{"formula": "orthorhombic Hf2WRuN4", "sg": "Pmmm, no. 47", "xc": "PET-OMat-S (machine-learned potential)", "formation energy from the elements [eV/atom]": -0.73}
{"formula": "rhombohedral NaCrSe2", "sg": "R-3m, no. 166", "xc": "PET-OMat-S (machine-learned potential)", "atomic volume [Å^3/atom]": 21.1, "expt.": "volume 20.34 Å³/atom (4 K, diffraction)"}
{"formula": "rhombohedral Cd2SnGeO6", "sg": "R3, no. 146", "xc": "AM05", "theoretical E_gap [eV]": 0.56}
{"formula": "trigonal InGa3Al2N6", "sg": "P3m1, no. 156", "xc": "PBE", "effective mass of electrons [m₀]": 0.19}
{"formula": "CdI2-type titanium(IV) telluride", "case": "-1.6% biaxial strain in the (0001) plane", "xc": "r²SCAN+rVV10", "atomic volume [Å^3/atom]": 27.0, "expt.": "unstrained TiTe2 (P-3m1): volume 26.76 Å³/atom (diffraction)"}
{"formula": "KGd2CuS4", "sg": "Cmcm", "xc": "PBE+U", "largest single-site spin moment (m_max) [μB]": 6.860}
{"formula": "orthorhombic MnFe2Pd2Ni7", "sg": "Pmm2, no. 25", "case": "-0.8% uniaxial strain along [010]", "xc": "PBE", "DOS within ~0.4 eV of E_F [states/eV per atom]": 0.831, "spin polarization near E_F [%]": -44.34, "largest single-site spin moment (m_max) [μB]": 3.489, "strain energy E_s [meV per atom]": 0.372, "uniaxial stress (tension positive) [GPa]": -1.180}
{"formula": "orthorhombic HfTi3Si4", "sg": "Pmmm, no. 47", "case": "at 5 GPa", "xc": "PET-OMat-S (machine-learned potential)", "atomic volume [Å^3/atom]": 14.8}
{"formula": "monoclinic PbSi3C4", "sg": "Cm, no. 8", "xc": "PBE", "effective mass of electrons [m₀]": 0.47}
{"formula": "SeO2", "sg": "P41212", "xc": "PBEsol", "atomic volume [Å^3/atom]": 14.0, "expt.": "SeO2 (P42/mbc): volume 14.65 Å³/atom (173 K, diffraction)"}
{"formula": "cubic Mn3Ga", "sg": "Fm-3m, no. 225", "case": "no spin", "xc": "MS2", "remark": "doubtful: it includes the strain energy of another functional's geometry", "energy difference ΔE with respect to the ferromagnetically initialised state [meV per Mn atom]": 336.9}
{"formula": "hexagonal B2NP", "sg": "P-6m2, no. 187", "xc": "rVV10", "formation energy from the elements [eV/atom]": 0.10}
{"formula": "tetragonal La2FeAlO6", "sg": "P4/mmm, no. 123", "xc": "PET-OMat-S (machine-learned potential)", "G_VRH [GPa]": 108.9, "E_VRH [GPa]": 254.3, "elastic stiffness c11 [GPa]": 253.6, "elastic stiffness c12 [GPa]": 64.99, "elastic stiffness c13 [GPa]": 60.45, "elastic stiffness c33 [GPa]": 270.3}
{"formula": "elpasolite caesium lithium yttrium chloride", "sg": "Fm-3m, no. 225", "xc": "PBEsol", "remark": "doubtful", "direction-averaged hole mass m_h (harmonic mean) [m₀]": 1.496}
{"formula": "monoclinic Pd3NiGeSi3", "sg": "Pm, no. 6", "xc": "LDA", "remark": "doubtful: it includes the strain energy of another functional's geometry", "formation energy from the elements [eV/atom]": -0.55}
{"formula": "orthorhombic CsRbSnBrI5", "sg": "Imm2, no. 44", "xc": "RPBE", "theoretical E_gap [eV]": 0.36}
{"formula": "Sn2Ge2SSe3", "sg": "Pm", "case": "+3.6% shear strain between [010] and [001]", "xc": "LDA", "theoretical E_gap [eV]": 0.53}
{"formula": "tetragonal SiCO4", "sg": "P4/nbm, no. 125", "xc": "PBE", "atomic volume [Å^3/atom]": 7.0}
{"formula": "hexagonal SiGe3", "sg": "P-6m2, no. 187", "xc": "MACE-MPA-0 (machine-learned potential)", "lowest ω_opt(Γ) (< 0 if imaginary) [cm⁻¹]": 59.58}
{"formula": "CuAu-ordered InGaP2", "sg": "P-4m2, no. 115", "xc": "HSE06@PBE", "theoretical E_gap [eV]": 1.46, "expt.": "Ga0.5In0.5P (alloy, F-43m): band gap 1.98 eV"}
{"formula": "diopside (calcium magnesium disilicate)", "sg": "C2/c, no. 15", "case": "-0.75% uniaxial strain along [010]", "xc": "PBE0@PBE", "theoretical E_gap [eV]": 7.56}
{"formula": "monoclinic Al6Se7", "sg": "P2_1/m, no. 11", "xc": "PBEsol", "density [g/cc]": 4.421, "average nearest-neighbor distance [Å]": 2.530, "unit-cell edge length a [Å]": 8.728, "length of lattice vector b [Å]": 3.788, "unit-cell parameter c [Å]": 16.50, "β angle of the conventional unit cell [degrees]": 100.3}
{"formula": "tetragonal SrTi2SnS6", "sg": "P4/mmm, no. 123", "xc": "PBEsol", "DOS within ~0.2 eV of E_F [states/eV per atom]": 0.290}
{"formula": "orthorhombic CoNi3O4", "sg": "Cmmm, no. 65", "case": "+2% uniaxial strain along [001]", "xc": "PBE", "longest Co–neighbour distance in the first coordination sphere [Å]": 2.162, "average transverse strain [%]": -0.733}